DFT results

Formula, Space group, System, Theory, Remark, Calculated smallest direct gap [eV], measured
GeCTe4, C2, -, r2SCAN, -, 0.705, -
Sn3N4, P31c, -, PBE0, -, 2.010, "Sn3N4 (γ, spinel, Fd-3m): band gap = 1.55 eV"
ordered Mo0.25W0.75S2, R3m, (0001) plane strained biaxially by -2.25%, GLLB-SC, -, 1.896, "Mo0.25W0.75S2 (alloy, P63/mmc): optical gap = 1.9 eV (1 layer, reflectance contrast at room temperature)"
ordered In0.5Ga0.5Se, R3m, -, HSE06@PBE, -, 0.966, -
MgSn5O6, P4mm, +1.5% biaxial strain in the (001) plane, vdW-DF-cx, -, 1.421, -
cubic ZrO2, Fm-3m, at 6 GPa, GW (G₀W₀@PBE), -, 5.237, "ZrO2 (monoclinic, P21/c) at ambient pressure: smallest direct gap = 5.3 eV (electron energy loss spectroscopy)"
NaBiCl4, -, sheet, HSE06, -, 4.035, -
AuAgCl2, R3m, -, r2SCAN, -, 0.387, -
Co2CaO4, Cmcm, "-2.25% (001) biaxial strain, out-of-plane dimension fixed", r2SCAN, -, 1.050, -
LaTaO4 (lanthanum orthotantalate), P-4m2, at a pressure of 4.5 GPa, PBEsol, -, 2.372, -
ordered Sc0.8Al0.2N, R-3m, -, rSCAN, -, 1.694, -
TiHf2S3Se3, P3m1, (0001) plane strained biaxially by -1.2%, r2SCAN0, "doubtful: the step to a band edge, which was taken from another method's bands, may not hold here", 1.711, -